First-principles data

formula & symmetry & system & theory & remark & result & expt. \\
\hline
Ta5Ge3B & P63/mcm & - & LDA & - & cell volume per atom 14.6 Å^3/atom & - \\
(321) MnPd$_3$Cu$_4$ surface & Im$\bar{3}$m & - & r2SCAN & - & surface energy per unit area 1.68 J m⁻² & - \\
ilmenite-type magnesium metastannate & R$\bar{3}$ & - & G0W0 with the Bethe-Salpeter equation (from r2SCAN) & estimated for the indirect exciton, with the direct one at 5.25 eV & computed optical energy gap from BSE on top of G0W0 5.04 eV & MgSnO3 (phase not stated): optical gap 3.38 eV (film, direct allowed, spray-deposited from 1:1 Mg:Sn solution, annealed at 500 C, Tauc plot) \\
RuIr$_2$ & Immm & neutral $\mathrm{V_{Ir}}$ defect, under iridium-rich conditions & r2SCAN & - & ΔE$_f$ 2.30 eV & - \\
Ac$_7$Rh$_5$ & Cmcm & - & r2SCAN & - & cell volume per atom 30.3 Å^3/atom & - \\
CuZnSb & F-43m & (110) surface & r2SCAN & - & vacuum work function 4.56 eV & - \\
Mn$_3$Pt$_7$ & Cmmm & - & r2SCAN & - & calculated density 17.00 g/cm^3; energy relative to competing phases 5 meV/atom; cohesive energy E$_c$ 5.49 eV per atom; DOS at the Fermi level 0.60 per eV per atom & - \\
Dy$_2$Zr$_2$N$_3$ & C2/m & neutral $\mathrm{V_{N}}$ defect, under nitrogen-rich conditions & r2SCAN & - & ΔE$_f$ 4.60 eV & - \\
layered lithium niobite & - & - & r2SCAN with spin-orbit coupling & - & r2SCAN spin splitting at the valence band maximum 0.000 meV; linear-in-k spin-splitting parameter of the valence band edge from r²SCAN 0.00 eV Å; Rashba character of the spin texture around the valence band maximum in r²SCAN 0.00 %; r²SCAN spin-splitting energy ΔE at the CBM 0.000 meV; linear spin-splitting coefficient at the conduction band minimum (r2SCAN) 0.00 eV Å & - \\
NbW$_5$ & Cmmm & - & r2SCAN & - & cell volume per atom 16.2 Å^3/atom & - \\
Sr$_2$VO$_4$Cl & Pbcm & - & r2SCAN & - & ΔH$_f$ -3.12 eV per atom & - \\
CuTaS$_3$ & Pnma & - & r2SCAN+rVV10 & - & cell volume per atom 19.4 Å^3/atom & volume 19.80 Å³/atom (diffraction) \\
BaPd(SeO$_3$)$_2$ & C2/c & - & r2SCAN & - & computed direct band gap 2.25 eV & - \\
Sc$_7$Hf$_{28}$PN$_{35}$ & R3 & spin polarization neglected & r2SCAN & - & ΔH$_f$ -1.87 eV per atom & - \\
KCaPt$_6$B$_2$ & P6/mmm & - & r2SCAN+rVV10 & - & modulus of elasticity in shear 51 GPa; E-modulus 140 GPa & - \\
LiCuIn2Te4 & I-4 & - & HSE06+D3 & - & ΔH$_f$ -0.51 eV per atom & - \\
LiSr$_7$W$_{16}$O$_{48}$ & P1 & - & r2SCAN+U & - & computed bandgap energy 1.65 eV & - \\
(11$\bar{1}$) Sc$_5$Se$_2$ surface & C2/c & - & r2SCAN & - & vacuum work function 3.13 eV & - \\
Ba3CdNb2O9 & P-3m1 & - & r2SCAN & - & calculated density 6.49 g/cm^3; energy relative to competing phases -40 meV/atom; cohesive energy E$_c$ 5.99 eV per atom & - \\
Pt$_3$Ga & P4/mbm & - & r2SCAN & - & calculated density 18.17 g/cm^3; energy relative to competing phases -39 meV/atom; cohesive energy E$_c$ 5.43 eV per atom; DOS at the Fermi level 0.54 per eV per atom & - \\
tetraarsenic tetrasulfide & C2/c & - & r2SCAN & - & bulk elastic modulus 7 GPa & bulk modulus 10.9 GPa (single crystal, high-pressure single-crystal X-ray diffraction) \\
(10$\bar{2}$) La$_6$Au$_2$N surface & P2$_1$/c & - & r2SCAN & - & vacuum work function 2.79 eV & - \\
Rb3TlAu6Se5 & P31m & (10-10) surface & the study of adsorption in HSE06+D4 (starting from r2SCAN+rVV10's structures) & - & energy of adsorption of CO from the D4-corrected HSE06 hybrid functional -0.63 eV & - \\
MgGa$_2$SiN$_4$ & Pmn2$_1$ & - & r2SCAN & - & cell volume per atom 11.0 Å^3/atom & - \\